First-principles data

With DFT (r2SCAN), we obtain for Ca2Os2Ge2C (C2/m) (remark: without LO-TO splitting) a highest zone-center phonon frequency of 935 cm-1.
With MS-PBEl, we obtain for VPdNi<sub>2</sub>Ge<sub>2</sub> (P4mm) (at 15 GPa) a density of states within about 0.2 eV of the Fermi level of 0.722 states/eV per atom.
With r2SCAN+D3(BJ), we obtain for Cs<sub>2</sub>SrCaCl<sub>6</sub> (Fm-3m) a calculated smallest direct gap of 5.880 eV.
Calculations on Hf<sub>2</sub>MoSiC<sub>4</sub> (P3m1) (+2.25% uniaxial strain along [1-100], other dimensions held) with DFT (r2SCAN) yield a lowest optical phonon at the zone centre (negative if imaginary) of 39.04 cm⁻¹.
With DFT (r2SCAN), we obtain for γ-tellurium dioxide (-3.6% uniaxial strain along [100]) a lattice constant b of 4.894 Å, a density of 5.736 g/cm³, a mean distance to the nearest neighbour of 1.876 Å, a shortest distance from Te to its first shell of neighbours of 1.857 Å and a mean transverse strain of 0.411 %. When TeO2 (P212121) is measured, a = 4.351, b = 4.898, c = 8.576 Å (diffraction, on the paper's own axes). When unstrained TeO2 (paratellurite, P41212) is measured, the density is 5.99 g/cm³ (298 K).
With r2SCAN+D3(BJ), we obtain for magnesium iodide (P6<sub>3</sub>mc) (remark: doubtful: two programs disagree under rev-vdW-DF2) a lattice thermal conductivity along the c axis at 300 K of 0.470 W/(m K).
Calculations on TiMnRhPb (F-43m) with HSEsol (remark: doubtful) yield a calculated smallest direct gap of 1.018 eV.
With DFT (PBEsol), we obtain for Sr<sub>4</sub>Zr<sub>3</sub>PbO<sub>12</sub> (P-1) a volume of 14 Å³/atom.
Calculations on MgCuAl (Imma) (at 5 GPa) with vdW-DF2 yield a volume of 16 Å³/atom.
With hybrid DFT (HSE06), we obtain for BaSnS<sub>2</sub> (Pm) a calculated band gap of 1.3 eV. As measured, BaSnS2 (monoclinic, P21/c) has a band gap of 2.4 eV.
With optB88-vdW, we obtain for KNaCdSn (F-43m) a volume of 28 Å³/atom.
Calculations on cinnabar-type cadmium telluride (+1% uniaxial strain along [1-100]) with Stillinger-Weber (force field) yield a volume of 33 Å³/atom. In experiments on unstrained CdTe (F-43m), the volume is 34.01 Å³/atom (diffraction).
With DFT (r2SCAN), we obtain for BaMgTeSe (Pm) a hole mass (harmonic mean over directions) of 0.402 m_e, a highest zone-centre vibration of the computed cell of 243.6 cm⁻¹ and an energy of mixing from BaMgTe2 and BaMgSe2 in the R3m structure of 25.36 meV/atom.
Calculations on KLi<sub>2</sub>PS<sub>4</sub> (I-42m) (on the lattice of KLi2AsS4) with DFT (PBEsol) (remark: without LO-TO splitting) yield a highest zone-center phonon frequency of 525 cm-1.
With r2SCAN+SOC, we obtain for Sc<sub>4</sub>As<sub>3</sub>S (Cmmm) (+2% biaxial strain in the (001) plane, other dimensions held) a density of states within about 0.2 eV of the Fermi level of 0.247 states/eV per atom, an energy relative to the unstrained cell of 10.92 meV/atom and a mean in-plane stress, positive in tension of 4.196 GPa.
Calculations on Pt<sub>5</sub>Cu (P4/mmm) with DFT (PBEsol) yield a volume of 14 Å³/atom.
With hybrid DFT (HSE06), we obtain for magnesium metasilicate ilmenite (+4.5% uniaxial strain along [0001], other dimensions held) a calculated smallest direct gap of 7.646 eV. Experimentally, unstrained MgSiO3 (enstatite, Pbca) has a band gap of 8.8 eV (300 K, normal-incidence specular reflectance).
Calculations on Ge3Si7 (Imm2) (-0.5% uniaxial strain along [010]) with TASK yield a calculated band gap of 0.8 eV. Measurements on Si0.70Ge0.30 (alloy, amorphous) find an optical gap of 1.5 eV (film, hydrogenated amorphous alloy).
Calculations on MgZrAu<sub>2</sub> (P6<sub>3</sub>/mmc) with PET-MAD-S 1.6 (machine-learned potential) yield an elastic constant C44 of 36.55 GPa, a Poisson's ratio (Hill average) of 0.311, a longitudinal speed of sound in a polycrystal of 3.992 km/s, a transverse speed of sound in a polycrystal of 2.090 km/s and an elastic Debye temperature of 259.3 K.
Calculations on Zn<sub>2</sub>Sn<sub>2</sub>P<sub>3</sub>Sb (C2) with hybrid DFT (HSE06) yield a calculated band gap of 1.0 eV.
Calculations on Sr<sub>3</sub>BPO<sub>3</sub> (P6<sub>3</sub>/mmc) with hybrid DFT (HSE06) yield a calculated band gap of 2.9 eV.
With hybrid DFT (HSE06), we obtain for BaCdTe2 (I-4m2) a calculated smallest direct gap of 1.716 eV.
With BLYP, we obtain for VAu3 (I4/mmm) (remark: not the ground state) a volume of 19 Å³/atom.
With DFT (r2SCAN), we obtain for ScCu<sub>2</sub>GaO<sub>4</sub> (P-3m1) (remark: doubtful) a hole mass (harmonic mean over directions) of 2.367 m_e.